DFT results

Formula; Space group; System; Method; Result; measured
orthorhombic ZrCuRbS3; Cmcm; -; PBEsol; calculated band gap 0.52 eV; band gap = 1.44 eV (diffuse reflectance)
orthorhombic TiOBr; Pmmn; at the r2SCAN+U+rVV10 geometry; PBEsol with its own U and V; spin magnetic moment μS on the titanium atom 0.69 μ_B; -
tetragonal Cr5Ge3; I4/mcm; -; PBE0; "cell length a 10.042 Å; cell length c 4.990 Å"; a = 9.427, c = 4.786 Å (D8m)
rhombohedral K3B6O10Cl; R3m; -; rev-vdW-DF2; calculated minimum vertical gap between the valence and conduction bands 5.28 eV; -
bismuthinite (Bi2S3); -; -; r2SCAN, Reuss's bound, as under hydrostatic pressure; bulk elastic modulus 24 GPa; bulk modulus = 36.6 GPa
orthorhombic FeLa4Sb2S10; Pbcm; -; r2SCAN+D3; calculated band gap 0.34 eV; FeLa4Sb2S10 (phase not stated): optical gap = 1.0 eV
spinel CdCr2Se4; Fd-3m; -; HSE06; magnetic moment per atom 0.86 μB/atom; saturation moment per atom = 0.8443 μB (single crystal, 4.5 K, dc saturation magnetization at 60 kOe)
LiClO4; Pnma; -; r2SCANh; ΔEf -0.64 eV per atom; formation enthalpy = -380.7 kJ/mol (298 K)
rock-salt PbTe; Fm-3m; on the r2SCAN+rVV10 structure; PBE0; calculated minimum vertical gap between the valence and conduction bands 1.69 eV; smallest direct gap = 0.32 eV (rocksalt, 300 K)
BaLa2In2S7; Pbam; -; optB86b-vdW; calculated minimum vertical gap between the valence and conduction bands 1.20 eV; -
9R-RuBaO3; R-3m; -; PBE0; spin magnetic moment μS on the ruthenium atom 1.05 μ_B; -
β-AgI; -; -; B3LYP; "cell length a 4.784 Å; cell length c 7.826 Å"; a = 4.592, c = 7.512 Å (β, wurtzite, 300 K)
cubic CsSnCl3; Pm-3m; -; HSE06+D3; ΔEf -1.64 eV per atom; -
Bi2Hg3S2Cl8; C2/m; -; r2SCAN; "cell length a 13.093 Å; lattice parameter b 7.490 Å; cell length c 9.389 Å; lattice parameter β 116.99 °"; a = 12.938, b = 7.383, c = 9.261 Å (on the paper's own axes)
CrSb2; Pnnm; -; optB86b-vdW; spin magnetic moment μS on the chromium atom 2.57 μ_B; ordered moment = 1.94 μB (marcasite, for Cr, neutron diffraction)
monoclinic KSb5S8; Pc; -; HSEsol; "cell length a 8.189 Å; lattice parameter b 19.301 Å; cell length c 12.018 Å; lattice parameter β 131.53 °"; -
Ni3P; I-4; -; revPBE+D3; volume per atom 10.4 A^3/atom; volume = 10.98 Å³/atom (diffraction)
inverse spinel Fe2MgO4; Imma; -; vdW-DF-cx; magnetic moment per atom 0.01 μB/atom; Fe2MgO4 (spinel, Fd-3m): saturation moment per atom = 0.157 μB
beryllonite (BeNaPO4); P2_1/c; -; r2SCAN+rVV10; ΔEf -2.71 eV per atom; -
PdH; Fm-3m; -; r2SCAN; "G_iso 37.9 GPa; isotropic modulus of elasticity E 107 GPa; aggregate Poisson's ratio 0.405; c11 211 GPa; c12 176 GPa; c13 176 GPa"; -
hcp Os; -; -; vdW-DF3-opt2; "c33 851 GPa; c44 262 GPa; c66 264 GPa"; C33 = 819.9 GPa (single crystal, 300 K), C44 = 259.2 GPa (single crystal, 300 K), C66 = 268 GPa (single crystal)
URu2Si2; I4/mmm; -; B3LYP; spin magnetic moment μS on the uranium atom 2.44 μ_B; ordered moment = 0.03 μB (for U, low temperature ordered moment)
orthorhombic ZnTm2BaO5; Pnma; -; r2SCAN+D3; volume per atom 13.2 A^3/atom; volume = 13.57 Å³/atom (diffraction)
Rb2In2(Te4O10)(TeO3)2; P-1; -; revTPSS; "cell length a 5.821 Å; lattice parameter b 7.681 Å; cell length c 11.174 Å; angle between the b and c axes 78.45 °; lattice parameter β 89.65 °; unit-cell parameter γ 72.07 °"; -
Heusler SnMnCo2; -; -; optB88-vdW; ΔEf -0.07 eV per atom; formation enthalpy = -62.5 kJ/mol (give or take 0.029, at 298 K, by direct synthesis calorimetry)
zircon-type VEuO4; -; -; B3LYP; "cell length a 7.302 Å; cell length c 6.402 Å"; a = 7.21, c = 6.36 Å (powder XRD)
tetragonal Bi2O2Se; I4/mmm; -; r2SCAN, corrected for spin-orbit coupling; ΔEf -0.87 eV per atom; formation enthalpy = -437.7 kJ/mol (298 K, temperature dependence of measured decomposition pressure)
dolomite (CaMgC2O6); -; -; r2SCANh; bulk elastic modulus 101 GPa; bulk modulus = 94.9 GPa (dolomite)
hexagonal MnBaO3; P6_3mc; lattice parameters and atomic positions from r2SCAN+U; CAM-B3LYP; calculated minimum vertical gap between the valence and conduction bands 7.04 eV; -
CrLiGe2O6 pyroxene; -; -; AM05; volume per atom 10.9 A^3/atom; volume = 10.79 Å³/atom (295 K, diffraction)
orthorhombic Ba2SiO4; Pnma; -; vdW-DF2; "cell length a 7.658 Å; lattice parameter b 5.966 Å; cell length c 10.500 Å"; a = 7.507, b = 5.811, c = 10.22 Å (powder XRD, on the paper's own axes)
cubic NaI; Fm-3m; -; revPBE; long-wavelength transverse optical (TO) phonon frequency 87.2 1/cm; zone-centre TO phonon = 117 cm⁻¹ (infrared reflectivity oscillator fit)